Simulation summary

compound	symmetry	case	theory	remark	work function [eV]	experiment
VSe2	P-3m1	sheet, 4 layers	DFT (LDA)	not the ground state; doubtful	5.34	VSe2 (P-3m1): work function 5 eV (film, 1 layer, 300 K, synchrotron photoemission)
(110)-oriented CoFe surface	No. 221	15.4 Å thick	DFT-PBEsol	doubtful: the cells may differ in a second way, such as a distortion that only some of them made, so their differences needn't come from the stated change	4.93	-
(001)-oriented cubic Mo4GaSe8 surface	-	5.1 Å thick	DFT-PBEsol	-	4.77	-
(100)-oriented ordered MgSn0.5Si0.5N2 surface	No. 82	11.8 Å thick	DFT-PBEsol	-	5.38	-
(11-20)-oriented RuCoAl4 surface	No. 166	4.1 Å thick	DFT-PBE	-	4.23	-
(11-20)-oriented VNbCN surface	No. 156	4.3 Å thick	DFT-PBE	-	3.56	-
(11-20)-oriented Ti2Sn surface	No. 194	4.7 Å thick	DFT-PBEsol	-	4.31	-
CaCo2As2	-	(101)-oriented film, ca. 11 Å thick, in the ordered crystal's own setting, outermost As sites occupied by Sb	rVV10	-	4.55	-